DFT results

Q: What does PBE0@PBE give for ordered GeS₀.₅Se₀.₅ (Pmn2₁, no. 31)?
A: The computed bandgap is 2.01 eV.
In the lab, GeS0.5Se0.5 (alloy, Pnma) shows a band gap of 1.38 eV (polarised absorption and photoreflectance).

Q: What does PET-OMAD-S (machine-learned potential) give for SrHfMo₂P₆ (Pma2, no. 28) (+0.5% isotropic strain within the (001) plane)?
A: The cell volume per atom is 17.3 Å³ per atom.

Q: What does HSEsol give for Ag₂GaAlS₄ (C2, no. 5)?
A: The computed bandgap is 2.41 eV.

Task: estimate the DFT (PBE) result for ZnIn₂SnO₆ (P6̄m2, no. 187) (pressure: 1.5 GPa).
Answer: cell volume per atom 13.0 Å³ per atom